DFT results

HSE12+SOC predicts that the (110) face of ZrIr$_{2}$Zn intermetallic in Fm$\bar{3}$m (6.6 Å film) has a theoretical bandgap of 0.0 eV.

HSE gives Ta$_{3}$W$_{2}$Mo$_{2}$ intermetallic in P$\bar{1}$ a theoretical bandgap of 0.0 eV.

r²SCAN gives WPd$_{2}$Au$_{2}$ intermetallic in Cm a theoretical bandgap of 0.0 eV.

HSE predicts that BaAlInPo4 in I222 has a theoretical bandgap of 1.2 eV.

GGA-PBEsol predicts that Zr7TaC4 in P3m1 has a theoretical bandgap of 0.0 eV.

HISS gives TiSnS$_{3}$Se in Cm (remark: doubtful) a theoretical bandgap of 0.7 eV.

HSE predicts that the (11$\bar{2}$0) face of YH$_{2}$Cl in P6/mmm (7.6 Å film) has a theoretical bandgap of 2.9 eV.

HSE gives a (110) surface slab of ScAuAgGa intermetallic (about 9 Å thick) a theoretical bandgap of 0.0 eV.

PBEsol+DMFT predicts that the (010) surface of LaYFe2CGe2 in Cm (6.0 Å film) has a theoretical bandgap of 0.0 eV.

HSEsol gives NbReS$_{4}$ (niobium rhenium sulfide) in P$\bar{1}$ (remark: doubtful) a theoretical bandgap of 0.2 eV. As measured, NbReS4 (alloy, P-6m2) has an optical gap of 1.03 eV (1 layer, FTIR absorption onset).

HSE gives the (100) face of Sb$_{2}$OS$_{2}$ in Cmc2$_{1}$ (5.8 Å film) (remark: doubtful: the cells may differ in a second way, such as a distortion that only some of them made, so their differences needn't come from the stated change) a theoretical bandgap of 1.5 eV.

optPBE-vdW gives TaSnPt$_{2}$Se$_{8}$ (tantalum tin platinum selenide) in Pm a theoretical bandgap of 0.0 eV.

HSE predicts that the (110) face of FeCoNi$_{3}$ intermetallic in I4mm (3.5 Å film) has a theoretical bandgap of 0.0 eV.

HISS gives the (010) surface of Sr5N2S2 in C2/m (9.7 Å film) a theoretical bandgap of 1.8 eV.

r²SCAN predicts that the (100) face of TaPt$_{5}$ intermetallic in C2/m (12.6 Å film) has a theoretical bandgap of 0.0 eV.

r²SCAN predicts that Fe$_{2}$Ge (iron germanide) in I4/mmm has a theoretical bandgap of 0.0 eV.

HSE predicts that the (11-20) surface of Pd2Cu7 in P-31m (9.0 Å film) has a theoretical bandgap of 0.0 eV.

PBEsol+DMFT predicts that Pb$_{2}$TaRuO$_{6}$ (lead tantalum ruthenium oxide) in R$\bar{3}$ has a theoretical bandgap of 0.5 eV.

rev-vdW-DF2 gives WO$_{2}$F$_{2}$ in Cc a theoretical bandgap of 2.2 eV.

mBEEF gives the (100) face of In$_{2}$GaPSb$_{2}$ in I$\bar{4}$m2 (8.7 Å film) a theoretical bandgap of 0.8 eV.

GGA-PBEsol predicts that the (010) surface of NaO3 in Imm2 (8.1 Å film) has a theoretical bandgap of 0.0 eV.

DFT-LDA predicts that the (110) face of ZnSiSb$_{2}$ in I$\bar{4}$2d (12.8 Å film) has a theoretical bandgap of 0.2 eV.

HLE17 gives Be$_{2}$Pb$_{2}$PAs$_{3}$ in C2 a theoretical bandgap of 0.4 eV.

HSE03 gives the (100) surface of Cs2VF4 in I4/mmm (6.3 Å film) (remark: not the ground state) a theoretical bandgap of 1.3 eV.

HSEsol gives Ag$_{4}$In intermetallic in R$\bar{3}$m a theoretical bandgap of 0.0 eV.

HSE predicts that the (100) face of GdZnAsO in P4/nmm (3.9 Å film) has a theoretical bandgap of 1.5 eV.

GGA-PBEsol gives the (0001) face of CrCo$_{3}$ intermetallic in P6$_{3}$/mmc (3.9 Å film) (remark: doubtful) a theoretical bandgap of 0.0 eV.

GAM predicts that Y4HfN5 in I4/m has a theoretical bandgap of 0.0 eV.

HISS predicts that the (10$\bar{1}$0) face of Ca$_{3}$NiAl$_{3}$Si$_{2}$ (calcium nickel aluminum silicide) in P$\bar{6}$2m (5.9 Å film) has a theoretical bandgap of 0.0 eV.

r²SCAN gives the (110) face of ZnGa$_{4}$Al$_{5}$ intermetallic in P2/m (8.1 Å film) a theoretical bandgap of 0.0 eV.

HSE gives the (100) face of In$_{3}$Al$_{2}$PAs$_{4}$ in Imm2 (6.2 Å film) a theoretical bandgap of 0.9 eV.

HSE gives a (100) surface slab of TlHBr$_{2}$ (about 7 Å thick (on the ordered crystal's own axes), with I for the outermost Br) a theoretical bandgap of 3.4 eV.